| compound | space group | system | theory | remark | result | measured |
|---|---|---|---|---|---|---|
| Cr$_{7}$Ni | Im-3m | - | PBEsol+DMFT | - | largest lasting moment of a d shell in the paramagnet 0.319 μB; largest instantaneous moment of a d shell 2.006 μB; mass enhancement of the quasiparticles 1.327 | - |
| Ag$_{2}$Sb$_{2}$MnSe$_{6}$ | C2/m | - | MACE-MPA-0 (machine-learned potential) | - | energy of formation -0.3 eV/atom | - |
| S$_{2}$As$_{2}$O$_{9}$ | P2$_{1}$/c | P = 2 GPa | r2SCAN+D3(BJ)+SOC | - | calculated smallest direct gap 4.991 eV | - |
| BaCdAsF | P4/nmm | uniaxial strain ε = +0.75% along [001] | r²SCAN | - | hole mass (harmonic mean over directions) 0.423 m_e | - |
| A15 trimolybdenum silicide | Pm-3n | biaxially strained by -3% in the (001) plane | r²SCAN | - | volume 14 Å³/atom | unstrained Mo3Si (Pm-3n): volume 14.61 Å³/atom (diffraction) |
| cinnabar cadmium telluride | - | sheared by +3.6% between the [11-20] and [0001] axes | HSE06 | - | onset of strong absorption (10 per μm) 2.710 eV; reflectance at 589 nm 32.87 %; refractive index at 589 nm 3.666; extinction coefficient at 589 nm 0.273; refractive index at 193 nm 1.387; extinction coefficient at 193 nm 2.392 | unstrained CdTe (F-43m): refractive index 2.67 (at 2000 nm) |
| Mg$_{6}$SnSiNF | F-43m | uniaxial strain ε = -2.4% along [111] | LDA+SOC | - | volume 16 Å³/atom | - |
| La$_{4}$Zn$_{4}$InGa$_{3}$ | Pm | - | r²SCAN | - | density 6.784 g/cm³; mean distance to the nearest neighbour 2.811 Å; lattice constant a 7.718 Å; lattice constant b 4.675 Å; lattice constant c 7.741 Å; β of the conventional cell 90.55 ° | - |
| Gd$_{3}$SbO$_{3}$ | C2/m | P = 10 GPa | r²SCAN | not the ground state | volume 18 Å³/atom | Gd3SbO3 (C2/m) at ambient pressure: volume 19.30 Å³/atom (293 K, diffraction) |
| NiPd$_{3}$Au$_{3}$Al | C2 | - | EAM (force field) | doubtful: it relaxed to a cell whose proportions differ from the given one's by over 8% | volume 15 Å³/atom | - |
| V$_{7}$Rh | I4/mmm | biaxially strained by -1% in the (001) plane | rMS-RPBEl | doubtful: the average over energy may be far from the value at the Fermi level itself, and can even change the other way | density of states within about 0.2 eV of the Fermi level 0.894 states/eV per atom | - |
| BaBiPO$_{6}$ | P312 | - | PBEsol+D3(BJ) | - | volume 15 Å³/atom | - |
| WMoTe$_{4}$ | Amm2 | - | r2SCAN+rVV10 | doubtful | mean electron mass 0.53 m_e | - |
| barium zincate | P3$_{1}$21 | uniaxial strain ε = +2% along [0001] | WC | - | mean electron mass 0.35 m_e | - |
| SrPbMo2O8 | I-4 | +1.6% uniaxial strain along [001] | HSE06+BSE | - | binding energy of the lowest direct exciton 1.124 eV; energy of the lowest bright exciton 3.707 eV; refractive index at 589 nm with excitons 2.260 | - |
| MgTaRuIr | F-43m | - | vdW-DF3-opt2 | - | energy of formation -0.5 eV/atom | - |
| Hg$_{4}$ZnSe$_{5}$ | R-3m | - | HSE06 | - | calculated band gap 0.0 eV | - |
| HfMoNb | I4mm | - | PBEsol | - | lowest optical phonon at the zone centre (negative if imaginary) 122.4 cm⁻¹ | - |
| Hf4Mn | Ibam | -1% biaxial strain in the (001) plane | PBEsol | - | net moment 0.1 μB/atom | - |
| LiVPO$_{5}$ | C2/m | - | HSE03 | - | net moment 0.1 μB/atom | - |
| ZrTiCo$_{2}$ | Fm-3m | - | N12 | without LO-TO splitting | top optical phonon 256 cm-1 | - |
| TiFe$_{2}$Al | P4/mmm | - | PET-OMat-S (machine-learned potential) | - | lowest optical phonon at the zone centre (negative if imaginary) 194.0 cm⁻¹ | - |
| A15 Cr$_{3}$Rh | - | - | r2SCAN-L | - | density of states within about 0.2 eV of the Fermi level 1.648 states/eV per atom | - |
| PuGa$_{2}$ | P6/mmm | - | SevenNet-l3i5 (machine-learned potential) | - | volume 21 Å³/atom | - |
| TaTi7N4 | P3m1 | - | r2SCAN+SOC | - | calculated band gap 0.0 eV | - |
| Hf3S5Se | Cm | - | HSE06+D3 | - | volume 23 Å³/atom | - |
| ReSTe | F-43m | - | TASK | - | calculated smallest direct gap 0.824 eV | - |
| ScAuGa | P-6m2 | - | PET-MAD-S 1.6 (machine-learned potential) | - | elastic constant C44 44.20 GPa; highest zone-centre vibration of the computed cell 233.7 cm⁻¹; Poisson's ratio (Hill average) 0.306; longitudinal speed of sound in a polycrystal 4.077 km/s; transverse speed of sound in a polycrystal 2.154 km/s; elastic Debye temperature 270.7 K | - |
| strontium hexaboride | Pm-3m | uniaxial strain ε = -0.75% along [110] | r2SCAN+D3(BJ) | - | energy relative to the unstrained cell 0.499 meV/atom; uniaxial stress, positive in tension -1.817 GPa | - |
| MoPt3 | Pmmm | - | MEAM (force field) | - | volume 15 Å³/atom | - |
| RuPtP | F-43m | - | MS1 | - | density of states within about 0.2 eV of the Fermi level 0.312 states/eV per atom; mean Fermi velocity 9.267 10⁵ m/s | - |
| copper aluminate spinel | - | uniaxial strain ε = +0.5% along [001] | HSE06 | - | largest spin moment on one atom 0.773 μB | - |